{"formula": "Sc2InS", "sg": "C2/m", "xc": "r2SCAN", "lattice constant a [angstrom]": 6.186, "b lattice parameter [angstrom]": 3.573, "c-axis length [angstrom]": 7.833, "density [g/cc]": 4.708, "average nearest-neighbour interatomic distance [angstrom]": 2.679, "In–neighbour distance averaged over the 6 closest atoms [angstrom]": 3.078}
{"formula": "monoclinic CuRhTe4", "sg": "P2/m", "xc": "LDA", "N(E) within ~0.4 eV of EF [states/eV per atom]": 0.388}
{"formula": "GaAlN2", "sg": "P4/mmm", "case": "+2% biaxial strain in the (100) plane", "xc": "PBEsol", "E_strained − E_unstrained [meV/atom]": 12.31, "mean in-plane stress (negative in compression) [GPa]": 11.29}
{"formula": "monoclinic Zn2SrCl2F4", "sg": "Cm", "xc": "r2SCAN", "remark": "doubtful", "hole effective mass (harmonic mean over directions) [m₀]": 2.240}
{"formula": "hexagonal In3AsSb2", "sg": "P63mc", "xc": "LDA", "calculated bandgap [eV]": 0.00}
{"formula": "trigonal V3TaC2N2", "sg": "P3m1", "xc": "PBEsol", "intrinsic resistivity at 300 K [μΩ cm]": 68.6}
{"formula": "tetragonal Cd5OTe4", "sg": "I-4m2", "xc": "SevenNet-l3i5 (machine-learned potential)", "Hill shear modulus [GPa]": 12.33, "Hill-averaged Young's modulus [GPa]": 33.60, "C11 [GPa]": 61.31, "C12 [GPa]": 28.47, "C13 [GPa]": 35.03, "C33 [GPa]": 47.24}
{"formula": "cubic CdPdRhSc", "sg": "F-43m", "case": "lattice fixed to that of ScRhNiCd", "xc": "PBEsol", "wavenumber of the lowest-lying optical phonon at the Brillouin zone centre (negative if imaginary) [1/cm]": 159.1}
{"formula": "downeyite (selenious anhydride)", "case": "shear strain of +0.75% between the [110] and [001] directions", "xc": "HSE06+D3(BJ)", "calculated bandgap [eV]": 5.19}
{"formula": "orthorhombic AuKSe", "sg": "Pnma", "xc": "r2SCAN+SOC", "formation energy per atom [eV atom⁻¹]": -0.82}
{"formula": "MgSn2Se2Te", "sg": "P3m1", "xc": "PBEsol", "N(E) within ~0.2 eV of EF [states/eV per atom]": 0.016}
{"formula": "AgBiOSe", "sg": "P4/nmm", "case": "+1.5% biaxial strain in the (110) plane", "xc": "mBJ", "calculated bandgap [eV]": 1.13, "measured": "unstrained AgBiOSe (P4/nmm): band gap = 0.95 eV (powder, diffuse reflectance)"}